Computed values

Calculations on ordered Cd0.2Zn0.8Se0.2Te0.8 (space group Cm, #8) (sheared by +3.6% between the [0001] and [1-100] axes) with PBEsol (remark: doubtful: it relaxed to a cell whose proportions differ from the given one's by over 8%) yield a hole effective mass (harmonic mean over directions) of 0.237 m0, an energy relative to the unstrained structure of 2.041 meV atom⁻¹ and a τ of 0.643 GPa. With r2SCAN+D3(BJ), we obtain for NbMo3Se6Te2 (space group P3m1) (at 2 GPa) a cell volume per atom of 21.1 Å³/atom. With r2SCAN+D3(BJ), we obtain for C14H8Se2 (space group Pbca) (at 4 GPa) a computed bandgap of 2.23 eV. With LDA, we obtain for Hg3Mg5S7Se (space group P3m1) (+2% biaxial strain in the (0001) plane, other dimensions held) a hole effective mass (harmonic mean over directions) of 0.356 m0. With MACE-MPA-0 (machine-learned potential), we obtain for ordered HfPtZn0.75Cd0.25 (space group P-1, #2) ((010) biaxial strain, ε = +1.2%) an energy relative to the unstrained structure of 3.979 meV atom⁻¹ and a direction-averaged in-plane stress σ_ip (positive for tension) of 2.969 GPa. Calculations on ordered Sn1.5SiGe0.5N4 (space group Cm, #8) (at 10 gigapascals) with evGW0@r2SCAN yield a computed bandgap of 2.62 eV. With HSE06, we obtain for OI-hafnium oxide (+2% axial strain along [100] at fixed cross-section) a computed bandgap of 5.86 eV. Experiment gives unstrained HfO2 (P21/c) a band gap of 5.9 eV. With PBEsol, we obtain for ZnLi2SiTe4 (space group I-42m, #121) a density ρ of 4.537 g cm⁻³, an average nearest-neighbor distance of 2.585 angstrom, a unit cell dimension a of 5.938 angstrom, a lattice parameter c of 12.82 angstrom and a mean bond length between the Zn site and its 4 nearest neighbours of 2.657 angstrom. Calculations on Ti3MoC4 (space group R-3m, #166) with BEEF-vdW yield an E_f of -0.68 eV atom⁻¹. With WC, we obtain for Li2PbGeS3Se (space group Cmc21, #36) (Cm ordering, 39% unlike pairs) (remark: doubtful: it includes the strain energy of another functional's geometry) an energy relative to the Cm ordering with 50% unlike pairs of -1.386 meV atom⁻¹. With r2SCANh, we obtain for Mg2Sc2O5 (space group P63/mmc, #194) (uniaxial strain ∥ [1-100]: -4.5%) a computed lowest direct bandgap of 4.777 eV. With r2SCAN+SOC, we obtain for LaCuAl4Ge2 (space group R-3m, #166) a density of states N(E) averaged over approximately E_F ± 0.2 eV of 0.178 states/eV per atom. With r2SCAN, we obtain for Mg2Pb2SnSe5 (space group I4/mmm, #139) (at 8 gigapascals) (remark: doubtful: the gap is so narrow that the bands may be crossed or inverted) a computed bandgap of 0.06 eV. With HSE12, we obtain for chalcopyrite silver aluminum sulfide (at 1 gigapascals) a cell volume per atom of 21.0 Å³/atom. Experiment gives AgAlS2 (I-42d) at ambient pressure a volume of 20.80 Å³/atom (diffraction). With PBEsol, we obtain for Ru3Ge (space group Pm-3m, #221) a density of states N(E) averaged over approximately E_F ± 0.2 eV of 1.741 states/eV per atom, a mean Fermi speed of 2.495 10⁵ m/s, a spin polarization P close to the Fermi level of -4.33 %, a shear modulus (VRH average) of 21.79 GPa, a Hill Young's modulus E_H of 63.68 GPa and a c11 of 282.5 GPa. With r2SCAN+D3(BJ), we obtain for orpiment (arsenic trisulfide) (space group P21/c, #14) ((010) biaxial strain, ε = -2%) a unit cell dimension a of 4.194 angstrom, a b-axis length of 9.708 angstrom, a lattice parameter c of 11.93 angstrom, a density ρ of 3.582 g cm⁻³, an average nearest-neighbor distance of 2.260 angstrom and a minimum first-shell coordination distance d_min of S of 2.246 angstrom. As measured, As2S3 (monoclinic layered orpiment, P21/c) has a = 4.22, b = 9.57, c = 11.46 Å (powder XRD, on the paper's own axes). As measured, unstrained As2S3 (orpiment, P21/c) has a density of 3.43 g/cm³ (298 K).